First-principles data

## rock-salt SrS
PBE0@PBE results
calculated smallest direct gap: 4.696 eV
expt.: smallest direct gap = 4.83 eV (NaCl type, single crystal, 2 K, direct gap at X point)

## ilmenite CdTiO3
PBEsol results
calculated smallest direct gap: 3.085 eV
expt.: CdTiO3 (R-3): band gap = 4.03 eV (film, 174.85 nm, UV-Vis transmission)

## Al3BN2P2 (P-4m2), uniaxially strained by +2.4% along [001], zero transverse strain
PBEsol results
remark: doubtful: the gap is so narrow that the bands may be crossed or inverted
calculated smallest direct gap: 0.274 eV

## CaC2-type BaO2, [110]–[001] shear strain: +1.5%
PBEsol results
calculated smallest direct gap: 2.094 eV

## GaSb
PBE0 results
calculated smallest direct gap: 1.552 eV
expt.: band gap = 0.67 eV (zincblende, 300 K)

## half-Heusler NbFeBi
GW (G0W0@PBE) results
calculated smallest direct gap: 1.012 eV

## ZnO (F-43m), +1.5% equibiaxial strain in (001)
PW91 results
calculated smallest direct gap: 0.652 eV
expt.: unstrained ZnO (zinc blende, F-43m): band gap = 3.27 eV

## rock-salt BaSe (Fm-3m)
GW (G0W0@PBE) results
calculated smallest direct gap: 3.313 eV
expt.: smallest direct gap = 3.66 eV (NaCl structure, 2 K, at X)

## 2H-SnS2 (P-3m1), under 1.5 GPa pressure
HSE06 results
calculated smallest direct gap: 2.562 eV
expt.: SnS2 (P-3m1) at ambient pressure: smallest direct gap = 2.88 eV (optical measurement)

## rock-salt RbF (Fm-3m), under 2 GPa pressure
PBEsol results
calculated smallest direct gap: 6.037 eV
expt.: RbF (rock salt, Fm-3m) at ambient pressure: band gap = 10.3 eV (mostly low-temperature values)

## wurtzite MgSe
GW (G0W0@PBE) results
calculated smallest direct gap: 4.142 eV
expt.: MgSe (zinc blende, F-43m): band gap = 4.05 eV (300 K)

## hexagonal Na3P (P63/mmc)
HSE06 results
calculated smallest direct gap: 1.105 eV

## ordered Cd0.75Hg0.25S (P-4m2)
r²SCAN+D3(BJ) results
calculated smallest direct gap: 1.084 eV

## c-BP, uniaxial strain ∥ [001]: +1.6%
GW (G0W0@PBE) results
calculated smallest direct gap: 4.222 eV
expt.: BP (F-43m): smallest direct gap = 4.25 eV (film, photo- and electroreflectance)

## BeZnS2 (P-4m2), uniaxial strain ∥ [100]: +1%
r²SCAN0 results
calculated smallest direct gap: 5.080 eV

## fluorite-type SrCl2 (Fm-3m)
GW (G0W0@PBEsol) results
calculated smallest direct gap: 7.976 eV
expt.: band gap = 7.5 eV (Cl K and L2)